DFT results

According to r2SCAN+rVV10, α-LiIO3 has a calculated band gap of 4.1 eV. In the lab, it shows a band gap of 4.37 eV (room-temperature experimental gap). According to DFT-HSE06, LiHoO2 (P21/c) has an energy of formation of -3.1 eV/atom. According to a learned potential, on a structure that the potential relaxed and DFT didn't, Ta3Mn3SiB2 (P-62m) has a volume by a learned potential, on a structure that it relaxed and DFT didn't of 11.83 Å³ per atom, a formation energy by a learned potential, on a structure that it relaxed and DFT didn't of -0.525 eV per atom and an energy above rivals by a learned potential, on a structure that it relaxed and DFT didn't of 58 meV per atom. At the r2SCAN+rVV10 level, YAuSn (P63mc) shows a volume of 23 Å³/atom. In experiments on YAuSn (P63mc), the volume is 22.87 Å³/atom (diffraction). At the PBE0 level, ThGeO4 (I41/a) shows a calculated least direct gap of 6.88 eV, a density of 8.04 g/cm³ and an energy above competing phases of 16 meV/atom. In experiments on ThGeO4 (I41/a), the density is 8.05 g/cm³ (scheelite (α), X-ray density). At the r2SCAN+rVV10 level, TlAuSe (Pmma) shows a shear modulus of 7 GPa and a Young's modulus of 19 GPa. At the rev-vdW-DF2 level, MgGe5As2 (P-4m2) shows a calculated band gap of 0.0 eV. At the DFT-PBE level, kermesite Sb2OS2 shows an energy of formation of -0.6 eV/atom. According to r2SCAN+U+rVV10, Rb2InCrCl6 (Fm-3m) has a volume of 28 Å³/atom. According to r2SCAN+rVV10, Y2FeBr2 (P21/m) has a volume of 27 Å³/atom. According to G0W0 from r2SCAN, ordered W0.5Mo0.5O3 (Pc) has a least direct gap by G0W0 from r2SCAN of 3.43 eV and an excess of the least direct gap over the band gap by G0W0 from r2SCAN of 0.00 eV. According to r2SCAN+U, cobalt ludwigite (Co3O2(BO3)) has a net moment of 0.3 μB/atom. At the DFT-r2SCAN level, Na2CoP2O7 (P-1) shows a density of 3.36 g/cm³, an energy above competing phases of 24 meV/atom and a cohesive energy of 5.01 eV/atom. According to DFT-PBE, KAlF4 (I41/a) has a density of 2.38 g/cm³, an energy above competing phases of 22 meV/atom and a cohesive energy of 4.82 eV/atom. According to DFT-r2SCAN, WReNi2Ir2 (P21/m) has a volume of 13 Å³/atom. According to r2SCAN+rVV10, Tl2CaTa2O7 (C2/m) has a bulk modulus of 91 GPa. According to DFT-r2SCAN, CoF3 (C2/c) has a volume of 12 Å³/atom. In experiments on CoF3 (R-3c), the volume is 12.09 Å³/atom (diffraction). At the DFT-r2SCAN level, MnPdSi (Pnma) shows a net moment of 1.1 μB/atom. At the r2SCAN+rVV10 level, TlTh2Te6 (Immm) shows a volume of 36 Å³/atom. According to DFT-r2SCAN, CuAuSe4 (P21/m) has an energy of formation of -0.1 eV/atom. At the DFT-PBE level, ScSnS2Cl (Pnma) shows a net moment of 0.0 μB/atom. According to DFT-r2SCAN, brannerite CdV2O6 has a density of 4.80 g/cm³, an energy above competing phases of -15 meV/atom and a cohesive energy of 5.35 eV/atom. Experiment gives it a density of 4280 kg/m³. At the DFT-r2SCAN level, Ba3In2P4 (C2/c) shows a density of 4.65 g/cm³, an energy above competing phases of -27 meV/atom and a cohesive energy of 3.74 eV/atom. According to HSEsol, CaInAlTe4 (I-4) has a volume of 35 Å³/atom. At the DFT-r2SCAN level, Th2C (Pmmn) shows a volume of 24 Å³/atom. According to PBEsol+DMFT at 600 K with a fixed double counting, ScNbMn2Si2 (P-62m) (double counting: fixed, kelvin: 600) has a magnetic ions' share of the states at the poorer edge of the gap by DMFT, taken as 0 if there is no gap or a wide band sets it of 0.0 %. According to DFT-r2SCAN, Cu2Mg3Ni2O8 (P-1) has a density of 5.08 g/cm³, a cohesive energy of 4.74 eV/atom and a states at Fermi level of 0.024 per eV per atom. At the r2SCAN+rVV10 level, ordered Hg0.75Cd0.25Te (Amm2) shows a volume of 37 Å³/atom. At the a learned potential, harmonic, on a structure that the potential relaxed and DFT didn't level, KFeO2 (Pna21) (element: K) shows a lowest optical phonon at Γ (negative if imaginary) by a learned potential of 67 cm⁻¹, a highest phonon at Γ without the LO shift by a learned potential of 775 cm⁻¹, a lowest phonon among the waves that double the cell (negative if imaginary) by a learned potential of 25 cm⁻¹, a most imaginary phonon (negative, or 0 if there is none) by a learned potential of 0 cm⁻¹, a top of the phonon spectrum by a learned potential of 775 cm⁻¹ and a mean phonon frequency by a learned potential of 297 cm⁻¹. According to DFT-PBE, KFeSe2 (C2/c) has a net moment of 0.0 μB/atom. According to r2SCAN+rVV10, CsTl4AlS4 (I-4) has a net moment of 0.0 μB/atom. At the DFT-r2SCAN level, Ca5LaC2 (P4/nmm) shows a net moment of 0.0 μB/atom.